Computed values

HSE06+D3 predicts that a sheet of HfZrTi2S8 in C2/m (1 layer) has an ionization potential of 6.65 eV.

GGA-PBEsol gives the (100) surface of Pt4Cu5 in I4/mmm (15.8 Å film) a work function of 4.91 eV.

OFR2 predicts that Mo3 S8 Ti1 in No. 25 has a density of states within about 0.4 eV of the Fermi level of 0.297 states/eV per atom.

GGA-PBEsol predicts that O6 Pd2 Zr1(11-20) in No. 162 (7.6 Å film) has a surface energy of 1.70 J/m².

MACE-MPA-0 (machine-learned potential) gives Cu2 In3 Mg3 Rh1 in No. 189 a lowest optical phonon at the zone centre (negative if imaginary) of 38.27 cm⁻¹.

mTASK gives Sb incorporated on the S sublattice (site 1 of 8) in Hf1 S8 Sn1 Zr2 in No. 156 (1 in 24) (remark: doubtful: the moment doesn't fit the electron count, so bands are partly filled on this k-mesh) a net spin moment of the cell of 0.753 μB and a largest spin moment on one atom of 0.179 μB.

HISS+SOC predicts that Ag2 Cd1 Se1 Si1 Te3(010) in No. 8 (13.1 Å film) (remark: doubtful: it includes the strain energy of another functional's geometry) has a surface energy of 0.37 J/m².

MACE-MPA-0 (machine-learned potential) gives Co1 Ga2 Ti1 in No. 63 a bulk modulus of 139 GPa.

rev-vdW-DF2 gives C1 Hf3 N3 Zr3 in No. 8 a density of states within about 0.4 eV of the Fermi level of 0.536 states/eV per atom.

LDA gives Fe1 Ir2(100) in No. 12 (9.3 Å film) (remark: not the ground state) a net moment of 0.88 μB per atom.

GGA-PBEsol gives Pd1 Ta3(010) in No. 65 (11.0 Å film) a surface energy of 2.55 J/m².

optB88-vdW predicts that a two-dimensional crystal of Br7 Nb3 S1 in No. 156 (3 layers) (remark: doubtful) has a work function of 6.10 eV.

r²SCAN predicts that ordered In0.8Al0.2N in No. 8 has a mean electron mass of 0.07 electron masses.

r²SCAN+SOC gives Bi incorporated on the Ta sublattice (next to 2 Mo, 2 Ta and 4 W) in Mo2 Ta3 W3 in No. 38 (1 in 12) (remark: doubtful: it includes the strain energy of another functional's geometry) a substitution energy of 3.38 eV.

PET-OMat-S (machine-learned potential) predicts that Bi1 Na3 Sb2 Sr3 in No. 189 (remark: without LO-TO splitting) has a top optical phonon of 186 cm⁻¹.

r²SCAN predicts that N incorporated on the Te sublattice in 1T-PdTe2 (1 in 18) has a density of states within about 0.4 eV of the Fermi level of 0.466 states/eV per atom.

HSE predicts that S incorporated on the Se sublattice (site 3 of 3) in enargite-type Cu3PSe4 (1 in 16) has a calculated widest gap near the Fermi level of 1.354 eV and a calculated gap between filled and empty levels of 1.354 eV. Experiment gives undoped Cu3PSe4 (Pmn21) a band gap of 1.35 eV (optical band gap).

r²SCAN+rVV10 predicts that a neutral missing Te atom (site 5 of 5) in Ge3 Sb2 Se1 Te5 in No. 8 (33-atom cell) has a density of states within about 0.4 eV of the Fermi level of 0.375 states/eV per atom.

r²SCAN+rVV10 predicts that Co5 Ni1 Pt4 in No. 65 has a volume of 12.7 Å³ per atom.

r²SCAN gives Co1 Si1 Y1 in No. 129 an energy of formation of -0.72 eV per atom.

EAM (force field) gives Ag1 Co5 Cu2 Ni4 in No. 8 a bulk modulus of 143 GPa.

r²SCAN+D3(BJ) predicts that S incorporated on the Te sublattice (site 1 of 4) in Ga1 In7 Se4 Te4 in No. 6 (1 in 8) has a lattice constant a of 7.114 Å, a lattice constant b of 4.113 Å, a lattice constant c of 17.30 Å, a mean distance from the doped site to its 3 nearest neighbours of 2.542 Å and a change in volume per atom of -1.609 %.

HSE predicts that a neutral missing Pd atom in Ag7 Pd2 in No. 189 (27-atom cell) has a density of states within about 0.4 eV of the Fermi level of 0.229 states/eV per atom.

LDA predicts that Fe4 Ni5 Pd1 in No. 47 has a net moment of 1.36 μB per atom.

r²SCAN+rVV10 predicts that a two-dimensional crystal of S3 Sb2 in No. 11 (3 layers) has an ionization potential of 5.24 eV.

GGA-PBEsol gives LaCuSO in R3m a density of 4.718 g/cm³, a mean distance to the nearest neighbour of 2.038 Å, a mean distance from O to its nearest neighbour of 1.820 Å and a mean distance from S to its nearest neighbour of 2.076 Å. As measured, LaCuSO (P4/nmm) has a density of 6.14 g/cm³ (measured density).

WC gives a neutral native Ni interstitial in Al2 Cu1 Hf2 Ni3 in No. 156 (32-atom cell) a density of states within about 0.4 eV of the Fermi level of 0.557 states/eV per atom.

r²SCAN gives Al1 As3 Ga4 P2 in No. 44 a lattice constant a of 3.947 Å, a lattice constant b of 3.948 Å and a lattice constant c of 27.92 Å.

SevenNet-0 (machine-learned potential) predicts that Te substituting for S in BiGaO2S in P4mm (1 in 6) has a substitution energy of 1.57 eV.

HSE predicts that Ba1 N6 in No. 11 has a calculated widest gap near the Fermi level of 5.119 eV and a calculated gap between filled and empty levels of 5.119 eV.

r²SCAN+D3(BJ) predicts that tetradymite-type Sb2SeTe2 in R-3m has a lattice constant a of 4.199 Å and a lattice constant c of 30.55 Å. Experimentally, it has a = 4.188, c = 29.937 Å (302 K, diffraction).

HISS gives Cu1 K2 Nb1 Se4(010) in No. 70 (13.4 Å film) an ionization potential of 5.48 eV.